Computed values

Q: What does DFT-r2SCAN give for SiSn (P-6m2, no. 187) (at p = 2 GPa)?
A: The a-axis lattice constant is 4.190 angstrom, the length of lattice vector c is 6.928 angstrom, the mass density is 4.628 g cm⁻³, the nearest-neighbor distance averaged over all atoms is 2.463 angstrom, the shortest Sn nearest-neighbour distance is 2.576 angstrom and the longest center-to-vertex distance in the Sn coordination polyhedron is 2.806 angstrom.

Task: estimate the DFT-HSE06 result for RbLiCl2 (P4/nmm, no. 129).
Answer: a-axis lattice constant 4.784 angstrom, length of lattice vector c 9.266 angstrom, mass density 2.558 g cm⁻³ and nearest-neighbor distance averaged over all atoms 2.625 angstrom

Q: What does DFT-r2SCAN give for Cs2NaTaSe4 (I-42m, no. 121)?
A: The a-axis lattice constant is 8.754 angstrom, the length of lattice vector c is 7.436 angstrom, the mass density is 4.579 g cm⁻³, the nearest-neighbor distance averaged over all atoms is 2.781 angstrom and the nearest-neighbor distance averaged over Se atoms is 2.410 angstrom.

Task: estimate the DFT-r2SCAN result for LaIrZn (P-6m2, no. 187).
Answer: a-axis lattice constant 4.335 angstrom, length of lattice vector c 4.049 angstrom, mass density 9.992 g cm⁻³ and nearest-neighbor distance averaged over all atoms 2.741 angstrom

Q: What does DFT-r2SCAN give for Mg4ZnCdS6 (C2/m) (at 5 GPa)?
A: The a-axis lattice constant is 18.84 angstrom, the b is 3.632 angstrom, the length of lattice vector c is 6.301 angstrom, the mass density is 3.820 g cm⁻³, the nearest-neighbor distance averaged over all atoms is 2.550 angstrom and the shortest Zn nearest-neighbour distance is 2.537 angstrom.

Q: What does DFT-r2SCAN give for BeHgZn2S4 (R3m, no. 160) (uniaxial [1-100] strain of +1.5%)?
A: The a-axis lattice constant is 3.821 angstrom, the length of lattice vector c is 37.94 angstrom, the mass density is 4.918 g cm⁻³, the nearest-neighbor distance averaged over all atoms is 2.266 angstrom, the shortest S nearest-neighbour distance is 2.078 angstrom and the longest center-to-vertex distance in the S coordination polyhedron is 2.529 angstrom.

Q: What does DFT-r2SCAN give for NbAu2 (P6/mmm, no. 191)?
A: The a-axis lattice constant is 4.662 angstrom, the length of lattice vector c is 2.743 angstrom, the mass density is 15.66 g cm⁻³, the nearest-neighbor distance averaged over all atoms is 2.709 angstrom, the shortest Nb nearest-neighbour distance is 2.743 angstrom and the longest center-to-vertex distance in the Nb coordination polyhedron is 3.021 angstrom.
In experiments on NbAu2 (P6/mmm), a = 4.61, c = 2.72 Å (diffraction).

Task: estimate the DFT-PBEsol result for FeAl (iron monoaluminide) (Pm-3m, no. 221).
Answer: a-axis lattice constant 2.846 angstrom, mass density 5.969 g cm⁻³, nearest-neighbor distance averaged over all atoms 2.464 angstrom and mean separation ⟨d⟩ between aluminum and its 8 closest neighbors 2.464 angstrom
In experiments on FeAl (Pm-3m), a = 2.913 Å (body-centred cubic) and the density is 5.56 g/cm³.

Q: What does DFT-r2SCAN give for Pb2TiNbO6 (P4/mmm, no. 123)?
A: The a-axis lattice constant is 4.002 angstrom, the length of lattice vector c is 7.999 angstrom, the mass density is 8.443 g cm⁻³, the nearest-neighbor distance averaged over all atoms is 2.140 angstrom, the shortest Nb nearest-neighbour distance is 2.001 angstrom and the longest center-to-vertex distance in the Nb coordination polyhedron is 2.018 angstrom.

Task: estimate the DFT-r2SCAN result for Ga7P2Sb5 (R3m, no. 160).
Answer: a-axis lattice constant 4.207 angstrom, length of lattice vector c 72.14 angstrom, mass density 5.221 g cm⁻³ and nearest-neighbor distance averaged over all atoms 2.524 angstrom

Task: estimate the DFT-r2SCAN result for Ru2NiAl3 (P-3m1, no. 164).
Answer: a-axis lattice constant 4.165 angstrom, length of lattice vector c 5.080 angstrom, mass density 7.436 g cm⁻³, nearest-neighbor distance averaged over all atoms 2.521 angstrom, shortest Ni nearest-neighbour distance 2.540 angstrom and longest center-to-vertex distance in the Ni coordination polyhedron 2.554 angstrom

Q: What does DFT-r2SCAN give for CsZnTlF4 (I4mm, no. 107) (uniaxial [001] strain of +3%)?
A: The a-axis lattice constant is 4.156 angstrom, the length of lattice vector c is 15.06 angstrom, the mass density is 6.113 g cm⁻³, the nearest-neighbor distance averaged over all atoms is 2.261 angstrom, the shortest Tl nearest-neighbour distance is 2.781 angstrom and the longest center-to-vertex distance in the Tl coordination polyhedron is 2.940 angstrom.

Q: What does DFT-r2SCAN give for GaAlN2 (P4/nmm, no. 129) (at p = 8 GPa)?
A: The a-axis lattice constant is 2.894 angstrom, the length of lattice vector c is 8.205 angstrom, the mass density is 6.030 g cm⁻³, the nearest-neighbor distance averaged over all atoms is 2.007 angstrom, the shortest N nearest-neighbour distance is 1.977 angstrom and the longest center-to-vertex distance in the N coordination polyhedron is 2.131 angstrom.

Q: What does DFT-r2SCAN give for PbSn2Se2Te (P3m1, no. 156)?
A: The a-axis lattice constant is 4.377 angstrom and the mass density is 6.817 g cm⁻³.

Task: estimate the DFT-r2SCAN result for Na2CdS2 (P3m1, no. 156).
Answer: a-axis lattice constant 4.358 angstrom, length of lattice vector c 6.732 angstrom, mass density 3.337 g cm⁻³ and nearest-neighbor distance averaged over all atoms 2.660 angstrom

Q: What does DFT-r2SCAN give for ScMo5 (C2/m) (-1.5% biaxial strain in the (001) plane)?
A: The a-axis lattice constant is 10.00 angstrom, the b is 3.130 angstrom, the length of lattice vector c is 6.415 angstrom, the mass density is 9.108 g cm⁻³, the nearest-neighbor distance averaged over all atoms is 2.691 angstrom and the shortest Mo nearest-neighbour distance is 2.640 angstrom.

Q: What does DFT-r2SCAN give for InOF (indium oxyfluoride) (P21/c, no. 14)?
A: The a-axis lattice constant is 5.171 angstrom, the b is 5.377 angstrom, the length of lattice vector c is 5.467 angstrom, the mass density is 6.591 g cm⁻³, the nearest-neighbor distance averaged over all atoms is 2.138 angstrom and the conventional unit cell angle β is 96.62 degrees.
Measurements on InOF (Fddd) find a density of 6.6 g/cm³.

Task: estimate the DFT-r2SCAN result for InVO4 (Cmcm) (-1.5% biaxial strain in the (100) plane).
Answer: a-axis lattice constant 5.804 angstrom, b 8.395 angstrom, length of lattice vector c 6.545 angstrom, mass density 4.785 g cm⁻³, nearest-neighbor distance averaged over all atoms 1.775 angstrom and shortest O nearest-neighbour distance 1.657 angstrom
In experiments on InVO4 (Cmcm), a = 5.758, b = 8.53, c = 6.587 Å (powder X-ray diffraction, on the paper's own axes). In experiments on unstrained InVO4 (phase not stated), the density is 4.61 g/cm³ (crystalline phase).

Task: estimate the DFT-PBEsol result for CoNi3 (C2/m, no. 12).
Answer: a-axis lattice constant 4.235 angstrom, b 2.447 angstrom, length of lattice vector c 8.141 angstrom, mass density 9.395 g cm⁻³, nearest-neighbor distance averaged over all atoms 2.442 angstrom and mean separation ⟨d⟩ between nickel and its 12 closest neighbors 2.451 angstrom

Q: What does DFT-r2SCAN give for scheelite lanthanum niobate (uniaxial [001] strain of -1.5%)?
A: The a-axis lattice constant is 5.425 angstrom, the length of lattice vector c is 11.45 angstrom, the mass density is 5.830 g cm⁻³, the nearest-neighbor distance averaged over all atoms is 1.972 angstrom, the shortest O nearest-neighbour distance is 1.867 angstrom and the longest center-to-vertex distance in the O coordination polyhedron is 1.867 angstrom.
Measurements on unstrained LaNbO4 (monoclinic, C2/c) find a density of 5.906 g/cm³ (powder, X-ray density, XRD unit cell).

Q: What does DFT-r2SCAN give for VPd3 (Pm-3m) (+1.6% biaxial strain in the (111) plane) (remark: not the ground state)?
A: The a-axis lattice constant is 3.907 angstrom, the mass density is 10.31 g cm⁻³, the nearest-neighbor distance averaged over all atoms is 2.740 angstrom, the shortest Pd nearest-neighbour distance is 2.740 angstrom, the longest center-to-vertex distance in the Pd coordination polyhedron is 2.785 angstrom and the lattice strain perpendicular to the (111) planes is -0.880 %.

Q: What does DFT-r2SCAN give for CsRbH2I4 (I422, no. 97)?
A: The a-axis lattice constant is 8.305 angstrom, the length of lattice vector c is 9.454 angstrom, the mass density is 3.708 g cm⁻³ and the nearest-neighbor distance averaged over all atoms is 2.412 angstrom.

Task: estimate the DFT-r2SCAN result for monoclinic ZrO2 (P21/c) (at 15 GPa).
Answer: a-axis lattice constant 4.966 angstrom, b 5.219 angstrom, length of lattice vector c 5.003 angstrom, mass density 6.353 g cm⁻³, nearest-neighbor distance averaged over all atoms 2.039 angstrom and shortest O nearest-neighbour distance 2.010 angstrom
When ZrO2 (P21/c) is measured, a = 5.151, b = 5.212, c = 5.317 Å (high-resolution neutron powder diffraction, on the paper's own axes). When ZrO2 (monoclinic, P21/c) at ambient pressure is measured, the density is 5.83 g/cm³ (theoretical density).

Q: What does DFT-r2SCAN give for Hf2Zr2CN3 (Cmmm, no. 65)?
A: The a-axis lattice constant is 6.494 angstrom, the b is 9.177 angstrom, the length of lattice vector c is 3.239 angstrom, the mass density is 10.21 g cm⁻³ and the nearest-neighbor distance averaged over all atoms is 2.283 angstrom.